Simulation summary

- MgCo2O3 [Cmc21]: rigid-ion Morse (force field) (remark: without LO-TO splitting) highest zone-center phonon frequency 646 cm⁻¹
- ordered HfGe0.5Si0.5O4 [I-4, No. 82], +2.4% biaxial strain parallel to (110), zero out-of-plane strain: DFT-PBEsol mean distance to the nearest neighbour 1.801 Å, shortest distance from Ge to its first shell of neighbours 1.789 Å, longest distance from Ge to its first shell of neighbours 1.795 Å
- TiTaCoAl3 [Amm2, No. 38]: DFT (LDA) volume 14 Å³ per atom
- ordered W0.5Mo0.5SSe [P3m1, No. 156]: PBE0 theoretical band gap 1.8 eV [measured: W0.5Mo0.5SSe (alloy, P63/mmc): optical gap = 1.74 eV (nanostructure, UV-Vis absorbance)]
- Ga4Cl7 [R-3m, No. 166], at 6 GPa: DFT-PBEsol mean electron effective mass 0.46 electron masses
- double perovskite Gd2ZnIrO6: PBE+U volume 12 Å³ per atom
- ordered CdS0.75Te0.25 [R-3m, No. 166]: DFT-PBEsol (remark: without LO-TO splitting) highest zone-center phonon frequency 251 cm⁻¹
- ordered BaZr0.5Ti0.5O3 [P4/mmm, No. 123], biaxially strained by +1% in the (110) plane: DFT-r2SCAN theoretical band gap 2.6 eV [measured: unstrained BaZr0.5Ti0.5O3 (alloy, Pm-3m): band gap = 3.3 eV (diffuse reflectance)]
- HfZrTaN3 [P3m1, No. 156]: SevenNet-0 (machine-learned potential) elastic constant C44 115.9 GPa, Poisson's ratio (Hill average) 0.381, longitudinal speed of sound in a polycrystal 5.876 km/s, transverse speed of sound in a polycrystal 2.573 km/s, elastic Debye temperature 382.3 K
- alpha-MoSi2 [I4/mmm], +0.75% biaxial strain in the (110) plane: DFT-PBE theoretical band gap 0.0 eV
- Ga5SbN4As2 [P3m1, No. 156]: DFT-PBEsol volume 15 Å³ per atom
- Na2ZnGe [Cmcm, No. 63]: DFT-r2SCAN (remark: doubtful) density of states within about 0.2 eV of the Fermi level 0.062 states/eV per atom
- hexagonal La2O2S [P-3m1, No. 164], ε_[0001] = +1.2%, uniaxial: DFT-PBEsol (remark: doubtful) mean electron effective mass 0.93 electron masses
- 2H-WSe2: r2SCAN+D3(BJ) static dielectric constant 12 [measured: static permittivity = 16 (in the basal plane)]
- CSi3 [Fmm2, No. 42]: DFT-PBE volume 16 Å³ per atom
- MoH [P42/mmc, No. 131]: optB86b-vdW theoretical band gap 0.0 eV